At the r2SCAN+rVV10 level, AgLiAs2Te4 [Cm, monoclinic] shows an atomic volume of 27 Å³ per atom. According to r2SCAN+rVV10, B1 NbC has an atomic volume of 11 Å³ per atom. In the lab, it shows a volume of 11.16 Å³/atom (diffraction). According to r2SCAN+rVV10, Tl2Cd2TeO6 [C2/m] has an atomic volume of 16 Å³ per atom. According to vdW-DF3-opt2, PbGe2S3 [Cmc21, orthorhombic] has an atomic volume of 23 Å³ per atom. According to r²SCAN, Sn2Mg2La [I4/mmm, tetragonal] has an atomic volume of 27 Å³ per atom. At the r2SCAN+rVV10 level, K2PoI6 [Fm-3m, cubic] shows an atomic volume of 44 Å³ per atom. According to r²SCAN, IrGe [Pnma, orthorhombic] has an atomic volume of 16 Å³ per atom. Measurements on it find a volume of 15.37 Å³/atom (diffraction). At the HSE06+D3 level, CaCdSbBr [P-3m1] shows an atomic volume of 29 Å³ per atom. At the r²SCAN level, Cu3K3Sb2 [R-3m, rhombohedral] shows an atomic volume of 28 Å³ per atom. According to r²SCAN, Au2YLu [Fm-3m, cubic] has an atomic volume of 22 Å³ per atom. At the r²SCAN level, Nb4AgLaO12 [P1, triclinic] shows an atomic volume of 14 Å³ per atom. At the r2SCAN+rVV10 level, BeTeCl2 [I-4m2, tetragonal] shows an atomic volume of 23 Å³ per atom. According to r2SCAN+rVV10, Sn2KSbTe4 [P2/m, monoclinic] (spin-unpolarized) has an atomic volume of 33 Å³ per atom. According to r²SCAN, VBe2O3F3 [C2, monoclinic] has an atomic volume of 13 Å³ per atom. At the r²SCAN level, V2C [Pbcn, orthorhombic] shows an atomic volume of 11 Å³ per atom. In the lab, it shows a volume of 10.99 Å³/atom (diffraction). At the r²SCAN level, YCdSi [P-6m2] shows an atomic volume of 22 Å³ per atom.